Simulation summary

formula & symmetry & method & result & measured \\
\hline
Al7BP8 & #160 & PET-MAD-S 1.6 (machine-learned potential) & formation energy per atom -0.59 eV/atom & - \\
SnO & Cmc21 & rev-vdW-DF2 & mean atomic volume 18.0 Å³/atom & volume = 19.88 Å³/atom (diffraction) \\